Simulation summary

Compound & Space group & Case & Functional & Remark & Result & experiment \\
\hline
trigonal BeSrSbH & P3m1 & in the unit cell of CaBeSbH & hybrid DFT (HSE06) & - & computed smallest direct gap 2.711 eV & - \\
triclinic HgLi2Br2I2 & P1 & - & GW (G₀W₀@r2SCAN) & - & computed smallest direct gap 4.352 eV & - \\
tetragonal CuLaOSe & P4/nmm & in the unit cell of LaCuOTe & hybrid DFT (HSE06) & - & computed smallest direct gap 2.076 eV & unstrained CuLaOSe (P4/nmm): band gap = 2.8 eV (powder, diffuse reflectance absorption edge) \\
trigonal In6AsSb5 & P3m1 & - & HISS & - & computed smallest direct gap 0.170 eV & - \\
orthorhombic Ru2O3 & Immm & - & hybrid DFT (HSE06) & doubtful & computed smallest direct gap 0.365 eV & - \\
orthorhombic SnBePAs & I212121 & - & DD-r2SCANH & - & computed smallest direct gap 1.583 eV & - \\
CaClI & C2/m & at 1.5 GPa & rVV10 & - & computed smallest direct gap 3.805 eV & - \\
rhombohedral LaCsTeSe & R3m & - & GW (G₀W₀@PBEsol) & - & computed smallest direct gap 3.122 eV & - \\
Al2Se2Te & I41md & at 8 GPa & DFT-LDA & - & computed smallest direct gap 1.902 eV & - \\
orthorhombic ordered BaSe0.25Te0.75 & Cmmm & ε_biax = -1.6% in the (001) plane & DFT (PBEsol) & - & computed smallest direct gap 1.421 eV & - \\
rhombohedral MgSiO3 & R32 & external pressure of 2 GPa & hybrid DFT (HSE06) & - & computed smallest direct gap 7.501 eV & MgSiO3 (enstatite, Pbca) at ambient pressure: band gap = 8.8 eV (300 K, normal-incidence specular reflectance) \\
monoclinic InAlY2O6 & Cm & -3% biaxial (100) strain at constant perpendicular cell length & hybrid DFT (HSE06) & - & computed smallest direct gap 4.783 eV; strain energy E_s 30.75 meV atom⁻¹; mean in-plane stress σ_∥ (positive = tensile) -13.81 GPa & - \\
orthorhombic Cd2OSe & Pnma & in the unit cell of Cd2OS & PBE0-1/3 & - & computed smallest direct gap 1.645 eV & - \\
hexagonal BeKAs & P-6m2 & in the unit cell of KBeP & HSEsol & - & computed smallest direct gap 1.640 eV & - \\
rhombohedral BaSb2Al2O7 & R32 & [11-20] axis strained uniaxially by +2.4% & TPSSh & - & computed smallest direct gap 4.374 eV & - \\
monoclinic Hg3PbTeSe3 & Cm & - & DFT (PBEsol) & - & computed smallest direct gap 0.827 eV & - \\
Ba3As2 & P-3m1 & - & B3PW91 & doubtful & computed smallest direct gap 1.305 eV & - \\
InGaS3 & Cmc21 & -3% uniaxial strain along [100] & HSE06+D3(BJ) & - & computed smallest direct gap 3.120 eV; strain energy E_s 6.821 meV atom⁻¹; longitudinal stress in uniaxial tension (+) or compression (−) -3.450 GPa & unstrained InGaS3 (P61): band gap = 2.73 eV (imaging spectroscopic ellipsometry) \\
tetragonal ordered Cd0.5Mg0.5S & P4/mmm & - & M05-2X & - & computed smallest direct gap 5.043 eV & - \\
trigonal CdAgLaAs2 & P3m1 & - & SCAN & - & computed smallest direct gap 0.730 eV & - \\
tetragonal Zn4SnSe5 & I-4m2 & - & DFT (r2SCAN) & - & computed smallest direct gap 1.386 eV & - \\
rhombohedral Zn2HgMg2O5 & R3m & - & hybrid DFT (HSE06) & - & computed smallest direct gap 1.252 eV & - \\
trigonal Ga2InSc3N6 & P3m1 & in the unit cell of Sc3InAl2N6 & hybrid DFT (HSE06) & - & computed smallest direct gap 2.107 eV & - \\
rhombohedral Al2Ga3P2Sb3 & R3m & - & DFT (r2SCAN) & - & computed smallest direct gap 0.637 eV & - \\
SiSSe & C2/m & -4.5% biaxial strain in the (001) plane, other dimensions held & HSE06+D3 & - & computed smallest direct gap 3.625 eV; strain energy E_s 24.47 meV atom⁻¹; mean in-plane stress σ_∥ (positive = tensile) -3.289 GPa & - \\
rhombohedral CsClF6 & R-3 & - & PBE0-1/3 & - & computed smallest direct gap 6.261 eV & - \\
Pb6CdTe7 & I4/mmm & - & hybrid DFT (HSE06) & - & computed smallest direct gap 1.239 eV & - \\
monoclinic Ge5Si & P21 & - & hybrid DFT (HSE06) & - & computed smallest direct gap 1.117 eV & - \\
ScSnSbTe4 & R3m & -2% uniaxial strain along [0001] & rVV10 & - & computed smallest direct gap 0.414 eV & - \\
orthorhombic BaTe3 & Cmcm & - & M06-2X & - & computed smallest direct gap 2.457 eV & - \\
GaAl2P3 & P3m1 & at 8 GPa & DFT-LDA & - & computed smallest direct gap 2.440 eV & - \\
rhombohedral ordered AlAs0.2Sb0.8 & R3m & ε_biax = -2.4% in the (0001) plane & hybrid DFT (HSE06) & - & computed smallest direct gap 1.192 eV & - \\